Benchmark for η-AuSn4 (Ccce)

Thermal expansion at 300 K
- calculated, DFT-r2SCAN: 19.9 10⁻⁶/K
- expt.: 19.7 10⁻⁶/K (298 K, Bond X-ray diffractometry)